Simulation summary

LuSnAlC2 (P-4m2)
functional: optB88-vdW
calculated band gap Eg: 0.00 eV

LuInGa2O6 (No. 164), -3% (0001) biaxial strain, out-of-plane dimension fixed
functional: HSE06@PBE
calculated band gap Eg: 4.30 eV

InGaAl2O6 (Cm)
functional: DFT (LDA)
calculated band gap Eg: 2.58 eV

ordered Ge0.5Si0.5O2 (No. 4), biaxially strained by -2.4% in the (100) plane
functional: hybrid DFT (HSE06)
calculated band gap Eg: 5.77 eV

TiZr2 (No. 194)
functional: DFT (LDA)
calculated band gap Eg: 0.00 eV

GaAl2N3 (No. 21)
functional: DFT (r2SCAN)
calculated band gap Eg: 3.83 eV
experiment: GaAl2N3 (alloy, P63mc): band gap = 4.87 eV (film, optical transmittance and reflectance)

cubic perovskite KNiF3 (Pm-3m)
functional: HSEsol
calculated band gap Eg: 5.97 eV
experiment: band gap = 6.2 eV (cubic perovskite, approximate value)

BaCd2CSe (P3m1), +1% biaxial strain in the (0001) plane
functional: DFT (r2SCAN)
calculated band gap Eg: 0.20 eV